Crystal & Symmetry & lab value & Theory & Remark & Result \\
\hline
2H-SnS2 & P-3m1 & electronic permittivity = 5.7 (along c, infrared reflectivity) & revPBE & it relaxed far from the starting structure & high-frequency dielectric constant 4.69 \\
Rh$_3$Th$_7$ & P6$_3$mc, no. 186 & volume = 27.40 Å³/atom (diffraction) & PBEsol & - & cell volume per atom 26.3 Å^3/atom \\
BeTe & F-43m & - & rVV10 & - & ΔE$_f$ -0.32 eV/atom \\
RbPSe$_6$ & Pca2$_1$, no. 29 & volume = 28.92 Å³/atom (293 K, diffraction) & revPBE+D3 & - & cell volume per atom 27.2 Å^3/atom \\
rock-salt manganese(II) sulfide & - & - & LAK & in its own antiferromagnetic order & magnetic moment 0.00 μB/atom \\
Ruddlesden-Popper Sr2TiO4 & I4/mmm & a = 3.879, c = 12.593 Å (tetragonal layered perovskite, powder, from SrCO3 + TiO2, annealed 1100 C, X-ray diffraction) & MS2 & - & a 3.885 Å; c 12.583 Å \\
chalcopyrite FeAgSe$_2$ & - & - & revPBE & in its own antiferromagnetic order & magnetic moment 0.00 μB/atom \\
jacobsite (manganese ferrite) & - & bulk modulus = 185 GPa (spinel) & PBE+U & - & bulk modulus B$_0$ 150 GPa \\